Calculated properties

Calculations on rhombohedral HgMg4Se2Te3 (R3m) with HISS yield a volume of 30.8 Å³ per atom. Calculations on tetragonal intermetallic TaRu2RhAl2 (P4mm) with HSE06 yield a theoretical band gap of 0.00 eV. Calculations on orthorhombic intermetallic MnFeCoSn (Pmmm) with PBEsol yield a net moment of 1.48 μB per atom. Experimentally, MnFeCoSn (alloy, F-43m) has a saturation moment per atom of 1.01 μB (SQUID magnetometry). With PBEsol, we obtain for orthorhombic GaAlP2 (gallium aluminum phosphide) (Pmm2) a volume of 20.3 Å³ per atom.